DFT results

Task: estimate the PET-OMat-S (machine-learned potential) result for LaYbH2O4 (Pm) (-0.8% biaxial strain in the (100) plane).
Answer: volume per atom 11.9 Å^3/atom

Q: What does LDA give for TlPS3 (Immm) (remark: doubtful: it relaxed to a cell whose proportions differ from the given one's by over 8%)?
A: The volume per atom is 21.9 Å^3/atom.
As measured, it has a volume of 24.65 Å³/atom (diffraction).

Task: estimate the HSE06 result for Cu4Rh2NiAl7 (C2/m).
Answer: theoretical VBM–CBM gap 0.00 eV

Q: What does DSH give for AgHgSI (Pmma) (+0.8% biaxial strain in the (001) plane)?
A: The theoretical minimum direct band gap is 2.770 eV.

Q: What does r2SCAN+D3(BJ) give for Sc2BiSbS6 (Cm) (on the lattice of Sc2BiSbSe6)?
A: The effective mass of electrons is 0.65 mₑ.

Task: estimate the TASK result for TlAlPAs (Pmm2).
Answer: hole effective mass mh* harmonically averaged over directions 0.170 mₑ

Task: estimate the PBEsol result for magnesium oxide (MgO) (P3m1).
Answer: median optical transition energy E_med 8.913 eV

Q: What does rVV10 give for C7H7IO4 (P-1)?
A: The G_VRH is 4.35 GPa, the modulus of elasticity (Hill average) is 11.79 GPa and the VRH Poisson's ratio is 0.356.

Q: What does PET-OMat-S (machine-learned potential) give for SnTe3 (P4/nmm)?
A: The B0 is 44 GPa.

Q: What does LDA give for ScPt5In2 (I4/mmm) (remark: doubtful: it includes the strain energy of another functional's geometry)?
A: The formation enthalpy is -0.71 eV/atom.

Q: What does HSE03 give for Ta2WS2Se4 (P3m1)?
A: The theoretical VBM–CBM gap is 0.00 eV.

Q: What does HSE06 give for CuSbS (Pmn21) (on the lattice of CuSbSe)?
A: The theoretical VBM–CBM gap is 0.00 eV.

Q: What does PBEsol give for Sc4AsSe3 (Cmmm)?
A: The volume per atom is 19.7 Å^3/atom.

Q: What does PET-OMat-S (machine-learned potential) give for Ir7Mn2 (P-31m) (remark: not the ground state; without LO-TO splitting)?
A: The highest phonon wavenumber at q = 0 (without LO–TO splitting) is 247 cm^-1.

Q: What does LDA give for SrPtZn4 (P-6m2) (remark: doubtful: it includes the strain energy of another functional's geometry)?
A: The formation enthalpy is -0.39 eV/atom.

Q: What does BLYP give for Ca2Ag (I4/mmm) (remark: doubtful: it includes the strain energy of another functional's geometry)?
A: The energy relative to the I4/mcm phase is 23.60 meV per atom.

Task: estimate the B1WC result for Mg2Zn2S3Se (Cmm2).
Answer: volume per atom 21.5 Å^3/atom

Task: estimate the MACE-MPA-0 (machine-learned potential) result for TaNi6Sb (P4/mmm).
Answer: c44 84.48 GPa, VRH Poisson's ratio 0.304, longitudinal sound speed in the polycrystalline material 5.173 km s⁻¹, polycrystalline transverse sound velocity 2.743 km s⁻¹ and Debye temperature derived from elastic moduli 391.1 K

Task: estimate the r²SCAN result for ordered Mg0.6Zn0.4Se0.4Te0.6 (Imm2).
Answer: volume per atom 28.8 Å^3/atom

Q: What does GAM give for MgMn3SeTe3 (Amm2) (remark: not the ground state)?
A: The effective mass of electrons is 0.11 mₑ.

Q: What does PBEsol give for MnCo3Ga2 (P-3m1) (at 3 GPa)?
A: The volume per atom is 11.3 Å^3/atom.

Task: estimate the PET-OMat-S (machine-learned potential) result for Hf5AlC2 (P-6m2).
Answer: lowest zone-centre optic mode frequency (negative when imaginary) 42.14 cm^-1

Q: What does r²SCAN give for HfTiCoSi2 (I-4m2)?
A: The mean density of states in a window of roughly ±0.2 eV centred on EF is 0.660 states/eV per atom, the spin polarisation in the vicinity of the Fermi level is 31.95 % and the maximum site-projected spin moment is 1.354 Bohr magnetons.

Q: What does HSE06+D3 give for BiNO2F6 (Cmmm) (remark: doubtful: two programs disagree under rev-vdW-DF2)?
A: The volume per atom is 14.8 Å^3/atom.